First-principles data

layered LiCoO2 in R-3m, temperature: 300, grain: 20
functional: Boltzmann equation in r2SCAN+U
mean lattice thermal conductivity at 300 K by the Boltzmann equation in r2SCAN+U: 30.27 W/(m K)
lattice thermal conductivity in its worst direction at 300 K by the Boltzmann equation in r2SCAN+U: 8.46 W/(m K)
ratio of the best direction's lattice thermal conductivity to the worst's at 300 K by the Boltzmann equation in r2SCAN+U: 4.87
mean width of the phonons, as a share of their frequency, at 300 K by the Boltzmann equation in r2SCAN+U: 1.40 %
share of the lattice thermal conductivity that is tunnelling between modes at 300 K by the Boltzmann equation in r2SCAN+U: 1.00 %
mean lattice thermal conductivity in r2SCAN+U at 300 K in grains of 20 nm: 12.9 W/(m K)
experimental value: thermal conductivity 4 W/(m K) (polycrystal, 280 K, steady-state)

MgZn2N2 in P-3m1
functional: G₀W₀@r2SCAN (with r2SCAN's spin-orbit coupling added)
calculated least direct gap by G0W0 with spin-orbit coupling: 1.54 eV
calculated excess of the least direct gap over the band gap by G0W0 with spin-orbit coupling: 0.00 eV

Mg2HfN2 in P-3m1, spin-orbit: if heavy
functional: the Boltzmann equation for a metal (on r2SCAN's electron-phonon coupling, with PBEsol's spin-orbit correction)
phonon-limited resistivity at 300 K: 13.68 μΩ cm
phonon-limited resistivity at 300 K along the best direction in r2SCAN, with any correction for spin-orbit coupling: 9.47 μΩ cm
ratio of the highest to the lowest resistivity by direction in r2SCAN, with any correction for spin-orbit coupling: 13.20
mean free path of electrons at 300 K in r2SCAN, with any correction for spin-orbit coupling: 18.2 nm
Drude lifetime of the electrons at 300 K in r2SCAN, with any correction for spin-orbit coupling: 22.8 fs
resistivity at 300 K of a square wire 8 nm wide in r2SCAN, with any correction for spin-orbit coupling: 22.0 μΩ cm

CaGd2BeAl2Si2O12 in I41/acd
functional: r2SCAN
calculated band gap: 4.14 eV

β-NaVO3 in Pnma
functional: r2SCAN+rVV10
bulk modulus: 43 GPa

Cs6K4Pd3Pt2C10 in C2/m
functional: r2SCAN
lattice thermal conductivity along a at 300 K by the Boltzmann equation in r2SCAN: 2.14 W/(m K)
lattice thermal conductivity along b at 300 K by the Boltzmann equation in r2SCAN: 0.74 W/(m K)
lattice thermal conductivity along c at 300 K by the Boltzmann equation in r2SCAN: 6.68 W/(m K)
free path beyond which half of the heat is carried at 300 K by the Boltzmann equation in r2SCAN: 16.4 nm
mean lattice thermal conductivity with one isotope of each element at 300 K by the Boltzmann equation in r2SCAN: 2.71 W/(m K)
share of the heat-carrying phonons' scattering that is by four-phonon collisions at 300 K by the Boltzmann equation in r2SCAN: 20.3 %

BaCu2O4 in Cmmm, temperature: 300, mass of: Ba, mass: 300.0
functional: Boltzmann equation in r2SCAN, with Ba's mass set to 300
mean lattice thermal conductivity at 300 K by the Boltzmann equation in r2SCAN, with one element's mass changed: 11.88 W/(m K)
lattice thermal conductivity in its best direction at 300 K by the Boltzmann equation in r2SCAN, with one element's mass changed: 26.75 W/(m K)
lattice thermal conductivity in its worst direction at 300 K by the Boltzmann equation in r2SCAN, with one element's mass changed: 4.10 W/(m K)
ratio of the best direction's lattice thermal conductivity to the worst's at 300 K by the Boltzmann equation in r2SCAN, with one element's mass changed: 6.52
mean lattice thermal conductivity with one isotope of each element at 300 K by the Boltzmann equation in r2SCAN, with one element's mass changed: 12.04 W/(m K)
mean width of the phonons, as a share of their frequency, at 300 K by the Boltzmann equation in r2SCAN, with one element's mass changed: 1.54 %

HfTiS6 in P-1
functional: rev-vdW-DF2
energy of formation: -1.18 eV/atom

Ba3Ni2O6 in R-3c, temperature: 300
functional: Boltzmann equation in PET-OMat, on a structure that the potential relaxed and DFT didn't
mean width of the phonons, as a share of their frequency, at 300 K by the Boltzmann equation in a learned potential: 4.83 %
share of the lattice thermal conductivity that is tunnelling between modes at 300 K by the Boltzmann equation in a learned potential: 14.57 %
share of the heat-carrying phonons' scattering that is by four-phonon collisions at 300 K by the Boltzmann equation in a learned potential: 7.6 %
free path beyond which half of the heat is carried at 300 K by the Boltzmann equation in a learned potential: 21.2 nm

cubic Hf3N4
functional: r2SCAN
density: 13.02 g/cm³
energy above competing phases: 87 meV/atom
cohesive energy: 7.25 eV/atom
experimental value: density 13.06 g/cm³ (cubic (c-Hf3N4))

Na3BiSe3 in P213
functional: r2SCAN+rVV10
energy of formation: -1.00 eV/atom

Cs2Cu2In2Te5 in I-4, (001) surface
functional: r2SCAN+rVV10
ionization energy: 2.45 eV